Within hybrid DFT (HSE06), ZnNb5 in P-62m (lattice parameters set to Zr5Zn values) (remark: without LO-TO splitting) is found to have an ω_max(Γ) of 156 cm⁻¹.

Zr3C2 in P-3m1 was studied in DFT (PBEsol), where its E_f equals -0.80 eV per atom.

Within DFT-LDA, ZnPdSrBa in R3m is found to have an average DOS within approximately ±0.2 eV of the Fermi level of 0.696 states/eV per atom.

Within LC-ωPBE, Pb4SSeTe2 in Pmm2 is found to have a calculated smallest direct gap of 4.557 eV.

Mg6CdZn2W3 in Fmmm was studied in hybrid DFT (HSE06), where its average DOS within approximately ±0.4 eV of the Fermi level equals 0.631 states/eV per atom.

Within DFT (PBEsol), Rh6CuNiAl4 in I4/mmm (-0.75% biaxial strain in the (100) plane) is found to have an average DOS within approximately ±0.4 eV of the Fermi level of 0.701 states/eV per atom, a spin polarization ratio near the Fermi energy of -25.68 %, a maximum spin magnetic moment on a single atom of 0.897 μB, a strain energy of 1.925 meV per atom and a mean biaxial stress (tension positive) of -3.207 GPa.

Within SOGGA, HgPb2ZnTe4 in C2/m is found to have an E_f of -0.19 eV per atom.

Within MS0, BSiSbN4 in R3 is found to have an electron band mass of 0.65 m_0.

Within SOGGA, Zn4Mg2Se3S2Te in P1 (remark: doubtful: it includes the strain energy of another functional's geometry) is found to have a ΔE_mix vs. P3 Mg2Zn4S5Te and P3 Mg2Zn4Se5Te of 5.838 meV per atom.

Within DFT (PBEsol), Ca4P2ClBr in P2/m is found to have a volume of 25.4 Å³/atom.

Within DFT (PBEsol), Zn2BaAs2 in P4/mmm (remark: doubtful) is found to have an average DOS within approximately ±0.2 eV of the Fermi level of 0.299 states/eV per atom.

Within hybrid DFT (HSE06), Lu2O2S in P-3m1 is found to have a calculated smallest direct gap of 4.250 eV. Measurements on it find an optical gap of 4.48 eV (at an unstated temperature, by diffuse reflectance, on a powder).